Simulation summary

According to DFT-HSE06, ordered GaSb0.25P0.75 (P-43m) has a formation energy per atom of -0.39 eV per atom.

According to DFT-PBEsol, vacancy-ordered double perovskite Cs2PtCl6 (Fm-3m) (at 3 GPa) has a mean atomic volume of 25.1 A^3/atom. Measurements on Cs2PtCl6 (Fm-3m) at ambient pressure find a volume of 29.41 Å³/atom (diffraction).

According to DFT-HSE06, W2SO5 (P4mm) (remark: without LO-TO splitting) has an ω_max(Γ) of 1087 cm⁻¹.

At the DFT-PBEsol level, LiSePS (Pm) shows a theoretical energy gap of 0.00 eV.